Mg3Rh3Si8 in F-43m / DFT-r2SCAN / number of interstitial electrons per formula unit 0.24
SrMg2Cu2Sn2 in R-3m / DFT-r2SCAN / Im ε_inter at ħω = 0.5 eV 4.6 / Im ε_inter at ħω = 0.75 eV 2.8 / Im ε_inter at ħω = 1 eV 3.1 / Im ε_inter at ħω = 1.25 eV 8.5 / Im ε_inter at ħω = 1.5 eV 10 / Im ε_inter at ħω = 2 eV 19
Co4Al3Si in P4/mmm / DFT-r2SCAN / Im ε_inter at ħω = 0.5 eV 29 / Im ε_inter at ħω = 0.75 eV 20 / Im ε_inter at ħω = 1 eV 16 / Im ε_inter at ħω = 1.25 eV 13 / Im ε_inter at ħω = 1.5 eV 13 / Im ε_inter at ħω = 2 eV 13
GdNiC2 in Amm2 / DFT-r2SCAN / EFG Vzz (Gd) 4.14 ×10²¹ V/m² / Gd-site field-gradient asymmetry parameter 0.68 / magnitude of CQ(Gd) 127 MHz / Gd NQR frequency ν_NQR (highest line) 68.4 MHz / EFG Vzz (Ni) 1.23 ×10²¹ V/m² / Ni-site field-gradient asymmetry parameter 0.59
NH4Zn(NH3)PO4 in P2_1/c / r2SCAN+rVV10 / formation energy relative to the convex hull 0.0 meV/atom / cohesive energy Ec 4.03 eV atom⁻¹ / density 2.53 g/cm3
laffittite (AgHgAsS3) / GW (G₀W₀@r2SCAN) / calculated band gap 2.11 eV [experimental value: band gap 1.9 eV (powder)]
Sc3FeAl3Ge2 in P-62m / DFT-r2SCAN / rigidity modulus 83.4 GPa / elastic modulus 197 GPa / Poisson coefficient 0.18 / density 4.53 g/cm3 / B 103 GPa / universal elastic anisotropy (AU) 0.13
Tl2ZnMnF6 in Fm-3m / r2SCAN+U / Mn-site field-gradient asymmetry parameter 0.00 / magnitude of CQ(Mn) 0.089 MHz / Mn NQR frequency ν_NQR (highest line) 0.027 MHz / EFG Vzz (F) 7.54 ×10²¹ V/m² / F-site field-gradient asymmetry parameter 0.00
K2Bi2SeS3 in P1 / r2SCAN+SOC / VB spin splitting 10 meV / k-linear spin-splitting coefficient of the valence band 0.22 eV Å / conduction-band spin splitting Δc 8 meV / spin-splitting parameter α of the conduction band 0.29 eV Å
V2W2Mo3 in C2/m / DFT-r2SCAN (remark: metallic, and in good metals electrons carry most of the heat) / K/μ 2.41 / longitudinal speed of sound 5.86 km/s / shear-wave speed cs 3.03 km/s / average sound speed v_avg 3.39 km/s / ΘD 409 K / amorphous limit of the lattice thermal conductivity 1.1 W/mK
Sr6UO8 in Fm-3m / r2SCAN+U / U–O nearest-neighbor distance 2.26 Å / Sr–O nearest-neighbor distance 2.57 Å
Nb14IrPd in Cmmm / DFT-r2SCAN / real part of the dielectric function at 633 nm -11 / Im(ε) at 633 nm 27
CaRu2Si2 in Fddd / DFT-r2SCAN / small-sphere absorption in water over the 400–700 nm range 15 μm²/μm³ / small-sphere absorption in water over the 700–1350 nm range 6.8 μm²/μm³
RbIO2F2 in Pca21 / DFT-r2SCAN / hole effective mass along [001] 1.7 m0 / hole effective mass along a 7.2 m0
MnPt2Sn4 in R-3m / DFT-r2SCAN / average Bader charge of Mn 0.69 e / average Bader charge of Pt -1.35 e / average Bader charge of Sn 0.50 e
Mn5Ru3 in Cmmm / DFT-r2SCAN / DOS at EF 0.61 per eV per atom
perovskite-type CeRh3B / DFT-r2SCAN / mean atomic volume 14.9 Å3/atom [experimental value: volume 14.56 Å³/atom (diffraction)]
CuZn3Se4 in P-43m / DFT-r2SCAN / mean atomic volume 22.1 Å3/atom
TiW3B4 in Pmm2 / DFT-r2SCAN / average Bader charge of Ti 1.45 e / average Bader charge of W 0.72 e / average Bader charge of B -0.90 e
Np(IO3)4 in P4_2/n / r2SCAN+rVV10 / average Bader charge of Np 2.70 e / average Bader charge of I 2.71 e / average Bader charge of O -1.13 e
parakeldyshite (Na2ZrSi2O7) in P-1 / DFT-r2SCAN / rigidity modulus 38.6 GPa / elastic modulus 95.0 GPa / Poisson coefficient 0.23 / density 3.40 g/cm3 / B 44.7 GPa / universal elastic anisotropy (AU) 5.8 [experimental value: density 3.39 g/cm³ (parakeldyshite, single crystal)]
YHf2Zr3N6 in C2/m / DFT-r2SCAN / Hf–N nearest-neighbor distance 2.25 Å / Zr–N nearest-neighbor distance 2.25 Å / Y–N nearest-neighbor distance 2.36 Å
CaCrFeP2 in I-4m2 / DFT-r2SCAN / magnitude of CQ(Cr) 10.6 MHz / Cr NQR frequency ν_NQR (highest line) 5.29 MHz / EFG Vzz (Fe) 4.75 ×10²¹ V/m² / Fe-site field-gradient asymmetry parameter 0.00 / EFG Vzz (P) 4.45 ×10²¹ V/m² / P-site field-gradient asymmetry parameter 0.55
Mn3Bi2Se2 in C2/m / DFT-r2SCAN / m(Se) -0.11 μ_B